{"compound": "monoclinic Sr2Sn3O8", "space_group": "C2/m, No. 12", "method": "PBEsol", "calculated smallest valence-to-conduction band gap at the same k-point [eV]": 2.793}
{"compound": "monoclinic Ga6Se5S", "space_group": "Cm, No. 8", "system": "free-standing 2D crystal, N = 2 layers", "method": "HSE06+D3(BJ)", "calculated smallest valence-to-conduction band gap at the same k-point [eV]": 2.539}
{"compound": "orthorhombic Ba4SbS2", "space_group": "Cmcm, No. 63", "system": "(110)-oriented surface, 8.9 Å thick layer", "method": "HSE06", "calculated smallest valence-to-conduction band gap at the same k-point [eV]": 0.303}
{"compound": "NaCl-type SrS", "system": "(001)-oriented surface, 12.0 Å thick layer", "experiment": "bulk SrS (NaCl type, Fm-3m): smallest direct gap = 4.83 eV (single crystal, 2 K, direct gap at X point)", "method": "LDA", "calculated smallest valence-to-conduction band gap at the same k-point [eV]": 2.331}
{"compound": "HfPt4S4Se6", "space_group": "Cm", "method": "HSE06+D3(BJ)", "calculated smallest valence-to-conduction band gap at the same k-point [eV]": 1.364}
{"compound": "tetragonal NaAlSe2", "space_group": "I4/mcm, No. 140", "system": "(100)-oriented surface, 11.3 Å thick layer", "method": "r2SCAN+D3(BJ)-ATM", "calculated smallest valence-to-conduction band gap at the same k-point [eV]": 3.091}
{"compound": "cubic Fr2ScAgCl6", "space_group": "Fm-3m, No. 225", "method": "PBEsol", "calculated smallest valence-to-conduction band gap at the same k-point [eV]": 3.223}
{"compound": "chalcopyrite AgInSe2", "space_group": "I-42d", "system": "(110) surface, 8.6 Å film", "experiment": "bulk AgInSe2 (chalcopyrite, I-42d): band gap = 1.24 eV", "method": "WC", "calculated smallest valence-to-conduction band gap at the same k-point [eV]": 1.072}
{"compound": "InSbSe", "space_group": "Pm", "system": "sheet, 2 layers", "method": "rVV10", "calculated smallest valence-to-conduction band gap at the same k-point [eV]": 0.902}
{"compound": "LiScF4", "space_group": "I41/a", "system": "(001) surface, 7.5 Å film", "method": "r2SCAN+rVV10", "calculated smallest valence-to-conduction band gap at the same k-point [eV]": 6.776}
{"compound": "rhombohedral InGeTe", "space_group": "R-3m, No. 166", "system": "free-standing 2D crystal, 1L", "method": "PBEsol+D3(BJ)", "calculated smallest valence-to-conduction band gap at the same k-point [eV]": 0.369}
{"compound": "orthorhombic ordered AgCl0.5Br0.5", "space_group": "Fmm2, No. 42", "system": "(100)-oriented surface, 16.8 Å thick layer", "method": "N12-SX", "calculated smallest valence-to-conduction band gap at the same k-point [eV]": 2.681}
{"compound": "tetragonal B2NP", "space_group": "P-4m2, No. 115", "system": "(100)-oriented surface, 13.0 Å thick layer", "method": "TPSS", "calculated smallest valence-to-conduction band gap at the same k-point [eV]": 1.013}
{"compound": "trigonal ordered K1.5Na1.5Bi", "space_group": "P3m1, No. 156", "system": "(11-20)-oriented surface, 8.4 Å thick layer", "method": "HSE06", "calculated smallest valence-to-conduction band gap at the same k-point [eV]": 0.295}
{"compound": "NaYTl2Cl6", "space_group": "R-3", "system": "(11-20) surface, 15.0 Å film", "method": "SOGGA", "calculated smallest valence-to-conduction band gap at the same k-point [eV]": 3.731}
{"compound": "monoclinic ordered Mg0.5Cd0.5I2", "space_group": "P2/m, No. 10", "system": "free-standing 2D crystal, 1L", "method": "HSE06+D3", "calculated smallest valence-to-conduction band gap at the same k-point [eV]": 3.540}
{"compound": "orthorhombic At", "space_group": "Cmce, No. 64", "system": "free-standing 2D crystal, N = 4 layers", "method": "HSE06+D3", "calculated smallest valence-to-conduction band gap at the same k-point [eV]": 1.657}
{"compound": "trigonal BaRhO6I", "space_group": "P312, No. 149", "system": "(11-20)-oriented surface, 5.2 Å thick layer", "method": "HSE06", "calculated smallest valence-to-conduction band gap at the same k-point [eV]": 2.514}
{"compound": "MgScGa", "space_group": "F-43m", "method": "GW (G₀W₀@r2SCAN)", "remark": "doubtful: the gap is so narrow that the bands may be crossed or inverted", "calculated smallest valence-to-conduction band gap at the same k-point [eV]": 0.618}
{"compound": "β-As2Te3", "space_group": "R-3m", "system": "sheet, 3 layers", "experiment": "bulk As2Te3 (C2/m): band gap = 1.0 eV (298 K)", "method": "r2SCAN+D3(BJ)", "calculated smallest valence-to-conduction band gap at the same k-point [eV]": 0.569}
{"compound": "trigonal ordered Mg0.25Cd0.75Se0.25Te0.75", "space_group": "P3m1, No. 156", "method": "HISS", "calculated smallest valence-to-conduction band gap at the same k-point [eV]": 1.722, "hole eff. mass (directional harmonic avg.) [m_0]": 0.343}
{"compound": "trigonal ordered Hg0.25Zn0.75Se", "space_group": "P3m1, No. 156", "system": "(11-20)-oriented surface, 8.1 Å thick layer", "method": "PBEsol", "calculated smallest valence-to-conduction band gap at the same k-point [eV]": 1.542}
{"compound": "orthorhombic ordered Cd0.2Zn0.8Se0.2Te0.8", "space_group": "Imm2, No. 44", "system": "(100)-oriented surface, 8.6 Å thick layer", "method": "HSEsol", "calculated smallest valence-to-conduction band gap at the same k-point [eV]": 2.485}
{"compound": "LiInI4O12", "space_group": "P-1", "experiment": "band gap = 4.27 eV (optical diffuse reflectance)", "method": "GW (G₀W₀@r2SCAN)", "calculated smallest valence-to-conduction band gap at the same k-point [eV]": 5.293}